DFT results

1. ScTaO₄ (Cmc2₁), under 6 GPa pressure: PET-OMat-S (machine-learned potential) V/N 12.4 Å³ per atom
2. Ga3Al (P4/mmm): DFT-r2SCAN (remark: doubtful) average electron speed at the Fermi level 12.32 10⁵ m/s
3. Cu2H2OS (Pm): DFT-HSE06 calculated Eg 1.42 eV
4. pyrochlore Lu2Zr2O7 (Fd-3m): SevenNet-0 (machine-learned potential) lowest zone-center optical phonon frequency (negative if imaginary) -35.02 1/cm
5. Ga₂AlN₃ (I4̄m2), [100]–[001] shear strain: +1.5%: HSE06@PBE calculated minimum vertical band gap 3.735 eV [observed: Ga2AlN3 (alloy, P63mc): band gap 4.09 eV (film, photoluminescence peak)]
6. fcc Ti: GFN1-xTB (tight binding) V/N 18.3 Å³ per atom [observed: Ti (P63/mmc): volume 17.66 Å³/atom (diffraction)]
7. Al₂GaP₂As (P3m1): GFN1-xTB (tight binding) V/N 21.9 Å³ per atom
8. LaCuAl₃ (I4mm): revPBE calculated Eg 0.00 eV
9. Tm₆Ni₂Ga (Immm): DFT-PBE lattice parameter a 9.140 angstrom, b 9.396 angstrom, length of lattice vector c 9.807 angstrom
10. Li2MnNb3O8 (R3m): DFT-HSE06 largest local magnetic moment (spin contribution) 4.362 Bohr magnetons
11. Sr₂RuNbO₆ (P4/mmm): DFT-PBEsol V/N 12.5 Å³ per atom
12. HfZrW2P4 (Pmm2): DFT-r2SCAN (remark: doubtful) mean density of states in a window of roughly ±0.2 eV centred on EF 0.132 states/eV per atom
13. FeCo₂ (C2/m), +1.5% [001] uniaxial strain: DFT-PBEsol V/N 10.7 Å³ per atom
14. TaWTe₄, sheet, biaxial in-plane strain ε = +3%: DFT-PBE mean density of states in a window of roughly ±0.2 eV centred on EF 0.639 states/eV per atom, strain-induced change in total energy 15.75 meV/atom, avg. in-plane σ2D (tension > 0) 2.281 N/m
15. Hg₄SSe₃ (Cm): MACE-MPA-0 (machine-learned potential) Voigt–Reuss–Hill shear modulus 12.40 GPa, E_Hill 33.80 GPa, VRH Poisson's ratio 0.363, polycrystalline longitudinal sound velocity 2.793 km s⁻¹, speed of sound (shear waves, polycrystal) 1.295 km s⁻¹, Debye characteristic temperature from elastic data 139.6 K
16. Ga₃P₂As (Imm2), +2.4% [001] uniaxial strain, lateral dimensions fixed: GFN1-xTB (tight binding) strain-induced change in total energy 3.975 meV/atom, σ_uniaxial (tensile > 0) 2.287 GPa
17. SnPbSSe (Pm), -2.25% [010] uniaxial strain: TPSS calculated minimum vertical band gap 0.894 eV
18. In3SbS2Se4 (Cm): PBEsol+D3(BJ) (remark: doubtful) conduction-band effective mass 0.12 m₀
19. Ta₃Nb₂C₅ (C2/m): DFT-PBEsol E_f -0.67 eV per atom
20. GaVCGe (P3m1): DFT-PBE net magnetization 0.13 Bohr magnetons per atom
21. pyrochlore La₂Ti₂O₇: DFT-PBEsol E_f -3.41 eV per atom
22. Sn₂SSe₃ (P3m1), (0001) plane strained biaxially by +1%: PBE+D3(BJ) V/N 25.0 Å³ per atom
23. Na₂TaNbO₆ (Pmm2), under 6 GPa pressure: LAK (remark: doubtful) directional harmonic mean hole mass ⟨1/mh*⟩⁻¹ 1.627 m₀
24. ZnCdSe₂ (P3m1): DFT-PBEsol conduction-band effective mass 0.07 m₀